DFT results

La₄SnPTe₂ (#10) by r2SCAN+SOC → mean density of states in a window of roughly ±0.4 eV centred on E_F 0.346 states/eV per atom
K₃Ta₂PbO₉ (#164) by r2SCAN+SOC → mean density of states in a window of roughly ±0.4 eV centred on E_F 0.458 states/eV per atom
Y₃Ag₃Ga₈ (#12) by r²SCAN → mean density of states in a window of roughly ±0.4 eV centred on E_F 0.265 states/eV per atom
Mg₃Hf₃Zr (#176), neutral zirconium antisite on the magnesium site, 28-atom supercell by GGA-PBEsol → mean density of states in a window of roughly ±0.4 eV centred on E_F 0.867 states/eV per atom
YPtAs (#194) by GGA-PBEsol → mean density of states in a window of roughly ±0.4 eV centred on E_F 0.268 states/eV per atom
Au2Cu (I4/mmm), Hg substituting for Au, 1 in 18 by r2SCAN+SOC → mean density of states in a window of roughly ±0.4 eV centred on E_F 0.278 states/eV per atom
ZrTiTa₂N₄ (#25), substitutional niobium impurity at the zirconium site, at a (001) biaxial strain of -1% (ordered structure's axes), site fraction 1/4 by GGA-PBEsol → mean density of states in a window of roughly ±0.4 eV centred on E_F 0.346 states/eV per atom
Rh₈Pt₃ (#12) by HSE12s → mean density of states in a window of roughly ±0.4 eV centred on E_F 1.036 states/eV per atom
Ca₂Ni₄AlSi₃ (#21), substitutional germanium impurity at the silicon site (4-fold site), on 1 of 9 sublattice sites by OFR2 → mean density of states in a window of roughly ±0.4 eV centred on E_F 0.621 states/eV per atom
L10 NiFe by GGA-PBEsol → mean density of states in a window of roughly ±0.4 eV centred on E_F 0.839 states/eV per atom, spin polarisation of the electronic states near the Fermi level -20.44 %, highest spin magnetic moment among all atomic sites 2.574 μB [measured: NiFe (alloy, Fm-3m): ordered moment = 2.6 μB (for Fe, neutron diffuse scattering)]
CrB-type YSi (#63), substitutional indium impurity at the silicon site, on 1 of 16 sublattice sites by GGA-PBEsol → mean density of states in a window of roughly ±0.4 eV centred on E_F 0.561 states/eV per atom
Sr₅Ge₂Si (#140), substitutional gallium impurity at the silicon site, on 1 of 4 sublattice sites by HSE06 → mean density of states in a window of roughly ±0.4 eV centred on E_F 0.482 states/eV per atom
MgMoPt6 (P4/mmm) by OFR2 → mean density of states in a window of roughly ±0.4 eV centred on E_F 0.690 states/eV per atom
fluorite-type NiSi₂, substitutional tantalum impurity at the nickel site, on 1 of 8 sublattice sites by HSE06 → mean density of states in a window of roughly ±0.4 eV centred on E_F 0.269 states/eV per atom
WMo₃C₂ (#3) by mBEEF → mean density of states in a window of roughly ±0.4 eV centred on E_F 0.530 states/eV per atom
YNb₃Fe₈ (#156) by r²SCAN → mean density of states in a window of roughly ±0.4 eV centred on E_F 0.780 states/eV per atom, spin polarisation of the electronic states near the Fermi level 18.95 %, highest spin magnetic moment among all atomic sites 2.660 μB
CrMn₂Al (#123) by r²SCAN (remark: doubtful) → mean density of states in a window of roughly ±0.4 eV centred on E_F 0.652 states/eV per atom, spin polarisation of the electronic states near the Fermi level -32.74 %, highest spin magnetic moment among all atomic sites 3.714 μB
Ba₃Cu₃Si₂ (#166), neutral barium vacancy (18-fold site), 32-atom supercell by r2SCAN+SOC → mean density of states in a window of roughly ±0.4 eV centred on E_F 0.326 states/eV per atom
Ta2CN (P-6m2), neutral Ta vacancy, 36-atom cell by GGA-PBEsol → mean density of states in a window of roughly ±0.4 eV centred on E_F 0.490 states/eV per atom
CaGe₂ (#164) by HSE06 → mean density of states in a window of roughly ±0.4 eV centred on E_F 0.168 states/eV per atom
LaY₃As₄ (#65), neutral arsenic vacancy (next to 2 La and 4 Y), 48-atom supercell by LDA → mean density of states in a window of roughly ±0.4 eV centred on E_F 0.200 states/eV per atom
CaRhAl₅ (#123), substitutional lead impurity at the aluminum site (12-fold site), on 1 of 20 sublattice sites by HSE06 → mean density of states in a window of roughly ±0.4 eV centred on E_F 0.270 states/eV per atom
Sn3Ge5 (Pmm2) by HISS → mean density of states in a window of roughly ±0.4 eV centred on E_F 0.023 states/eV per atom
CuPS (#62) by r2SCAN+SOC → mean density of states in a window of roughly ±0.4 eV centred on E_F 0.077 states/eV per atom